Computed values

strontium platinum phosphide SrPtP (P6₃/mmc, no. 194)
functional: r2SCAN+rVV10
mean atomic volume: 21.7 A^3/atom

cesium rhodium phosphide CsRh₂P₂ (I4/mmm, no. 139)
functional: r2SCAN+rVV10
mean atomic volume: 21.9 A^3/atom

zinc scandium niobium oxide Zn₂ScNbO₆ (R3, no. 146)
functional: r²SCAN
mean atomic volume: 11.1 A^3/atom

AuSn2P (R-3m)
functional: r2SCAN+rVV10
mean atomic volume: 21.8 A^3/atom

In2Te (I4/mmm)
functional: r2SCAN+rVV10
mean atomic volume: 28.6 A^3/atom

sodium lithium gallium telluride Na₂LiGa₃Te₆ (Fdd2, no. 43)
functional: r2SCAN+rVV10
mean atomic volume: 32.1 A^3/atom

NaScTi2O6 (P21/m)
functional: r²SCAN
mean atomic volume: 10.4 A^3/atom

RaPtSb (P-6m2)
functional: GGA-PBEsol
mean atomic volume: 30.3 A^3/atom

Li₅O₂F₃ (P1̄, no. 2)
functional: r²SCAN
mean atomic volume: 8.3 A^3/atom

tiemannite (mercury selenide)
functional: GGA-PBEsol
mean atomic volume: 28.8 A^3/atom
measured: volume = 28.15 Å³/atom (diffraction)

K4Ba2As2O (I4/mmm)
functional: r2SCAN+rVV10
mean atomic volume: 29.1 A^3/atom

orthorhombic zinc chloride
functional: r2SCAN+D4
mean atomic volume: 24.7 A^3/atom
measured: ZnCl2 (P21/c): volume = 25.10 Å³/atom (diffraction)